Calculated properties

crystal & space group & case & measured & theory & result \\
\hline
K2Pb2Si2O7 & P-3 & - & a = 5.63, c = 7.59 Å (powder, X-ray diffraction) & GGA-PBE & unit-cell edge length a 5.739 Å; c 7.841 Å; calculated density 4.906 g/cm3; average distance from each atom to its closest neighbor 1.926 Å \\
GeO8Sn3 & Cmmm & uniaxial strain ε = -1% along [001] & - & GGA-PBE & unit-cell edge length a 6.720 Å; length of lattice vector b 6.743 Å; c 6.257 Å; calculated density 6.521 g/cm3; average distance from each atom to its closest neighbor 1.992 Å; d_min(Sn–first shell) 2.062 Å \\